Simulation summary

Q: What does PBE give for ZrGa2-type TiAl2 (+1.5% uniaxial strain along [001])?
A: The lowest optical phonon at the zone centre (negative if imaginary) is 218.5 cm⁻¹.

Experiment gives unstrained Ge (4-layer polytype, P63/mmc) a highest zone-centre phonon of 299 cm⁻¹ (powder, Raman).
Q: What does LDA give for hexagonal-diamond Ge in P63/mmc (+2.4% biaxial strain in the (0001) plane) (remark: without LO-TO splitting)?
A: The highest zone-center phonon frequency is 290 cm⁻¹.

Measurements on Mn3GaN (Pm-3m) find an ordered moment of 2.34 μB (cubic, for Mn, 4.2 K).
Task: estimate the AM05 result for Mn3GaN in Pm-3m.
Answer: density of states within about 0.2 eV of the Fermi level 0.685 states/eV per atom, spin polarisation near the Fermi level -25.73 % and largest spin moment on one atom 0.970 μB

Q: What does SevenNet-0 (machine-learned potential) give for Hg2AsCl in R3m?
A: The lowest optical phonon at the zone centre (negative if imaginary) is 13.85 cm⁻¹.

Q: What does PBEsol give for niobium (Nb) in Fm-3m?
A: The density of states within about 0.2 eV of the Fermi level is 1.486 states/eV per atom and the mean Fermi velocity is 5.170 10⁵ m/s.

Q: What does MS2 give for a sheet of GeSe (+0.75% biaxial strain in its plane)?
A: The ionization potential is 4.44 eV.

Q: What does r2SCAN give for GeSi15 in Amm2 (+1.5% biaxial strain in the (010) plane)?
A: The hole mass (harmonic mean over directions) is 0.215 m_e, the energy relative to the unstrained cell is 6.089 meV/atom and the mean in-plane stress, positive in tension is 3.178 GPa.

When unstrained Ag (Fm-3m) is measured, the band gap is 0 eV (a metal, no gap).
Q: What does PBEsol give for 4H-silver in P6_3/mmc (+1.5% uniaxial strain along [1-100], other dimensions held)?
A: The computed band gap is 0.00 eV.

Task: estimate the GFN1-xTB (tight binding) result for Nb2MoReS8 in Pmm2 (-1.6% uniaxial strain along [100]).
Answer: computed band gap 0.00 eV

Q: What does MACE-MPA-0 (machine-learned potential) give for In2PAs in Ima2?
A: The bulk modulus is 61 GPa.

Task: estimate the PBEsol result for SrZrAl8 in C2/m.
Answer: formation energy -0.13 eV per atom

Q: What does MACE-MPA-0 (machine-learned potential) give for CoNiCuAl in P4mm?
A: The formation energy is -0.13 eV per atom.

Task: estimate the PBEsol result for Mg3MnO4 in Pm-3m.
Answer: formation energy -2.42 eV per atom

Q: What does r2SCAN give for W3HfS8 in P-6m2 (remark: doubtful: it includes the strain energy of another functional's geometry)?
A: The formation energy is -1.00 eV per atom.

Task: estimate the PBE result for VCrH in Cm (+1.5% biaxial strain in the (001) plane).
Answer: computed band gap 0.00 eV

Task: estimate the r2SCAN result for Sr2HfRuO6 in C2/m (+3% biaxial strain in the (001) plane).
Answer: volume 13.3 Å³ per atom

Task: estimate the PET-OMAD-S+D3(BJ) (machine-learned potential) result for TaAs2 in C2/m (+1.6% biaxial strain in the (010) plane).
Answer: lowest optical phonon at the zone centre (negative if imaginary) 118.9 cm⁻¹

Task: estimate the r2SCAN result for PtFeCo in I4mm (remark: doubtful: it includes the strain energy of another functional's geometry).
Answer: formation energy -0.19 eV per atom

Q: What does PBE give for Ca3Pb in Pm-3m (+0.8% uniaxial strain along [001])?
A: The mean Fermi velocity is 2.405 10⁵ m/s, the energy relative to the unstrained cell is 0.285 meV/atom and the uniaxial stress, positive in tension is 0.334 GPa.

Q: What does HSE06@PBE give for TaNbO5 in Pm (+2% uniaxial strain along [001], other dimensions held)?
A: The computed band gap is 3.66 eV.

Q: What does PET-OMAD-S (machine-learned potential) give for Ti8Si7Ge in P2/m (+1.2% uniaxial strain along [100]) (remark: doubtful)?
A: The volume is 14.3 Å³ per atom.

Task: estimate the PBEsol result for Hf3TiO8 in Cmmm.
Answer: lattice constant a 7.008 Å, lattice constant b 9.932 Å, lattice constant c 3.520 Å, density 9.643 g/cm³ and mean distance to the nearest neighbour 2.125 Å

Task: estimate the PBE result for Al4P3As in Cm (+3.6% biaxial strain in the (001) plane, other dimensions held).
Answer: static dielectric constant 11.4

Q: What does PBE+U give for GdRuGa3 in Pm-3m?
A: The lattice constant a is 6.475 Å.

Measurements on unstrained BaTiO3 (P4mm) find an electronic permittivity of 5.4. Measurements on unstrained BaTiO3 (cubic, Pm-3m) find a refractive index of 2.42 (mean index). Measurements on unstrained BaTiO3 (tetragonal, P4mm) find a size of the birefringence of 0.055 (single crystal, 298 K, negative, n_c - n_a = -0.055).
Q: What does PBEsol give for barium titanate (BaTiO3) in Pm-3m (on the lattice of SrTiO3)?
A: The lowest optical phonon at the zone centre (negative if imaginary) is 98.74 cm⁻¹, the mean electronic relative permittivity is 6.689, the long-wavelength refractive index (mean over directions) is 2.586 and the birefringence (extraordinary less ordinary index) is 0.000.

Task: estimate the CHGNet 0.3.0 (machine-learned potential) result for HfNbO4 in R-3m.
Answer: volume 10.8 Å³ per atom

Task: estimate the HSE06 result for Ge5SnN8 in Pm (-1% biaxial strain in the (100) plane).
Answer: computed smallest direct gap 2.787 eV

Q: What does SevenNet-l3i5 (machine-learned potential) give for Sc2YAlO6 in P-6m2?
A: The bulk modulus is 161 GPa.

Q: What does PBEsol give for MnGa2SiO6 in P-6m2 (at 6 GPa)?
A: The density of states within about 0.2 eV of the Fermi level is 0.201 states/eV per atom, the spin polarisation near the Fermi level is -2.10 % and the largest spin moment on one atom is 3.725 μB.

Task: estimate the PBE result for Ti2Ga in P63/mmc.
Answer: resistivity times mean free path, ρλ (along c) 6.382 10⁻¹⁶ Ω m²

Q: What does rev-vdW-DF2 give for Cd3HgS4 in Cm?
A: The computed band gap is 0.52 eV.

Task: estimate the HSE06@PBE result for tetragonal barium peroxide in I4/mmm.
Answer: computed smallest direct gap 3.895 eV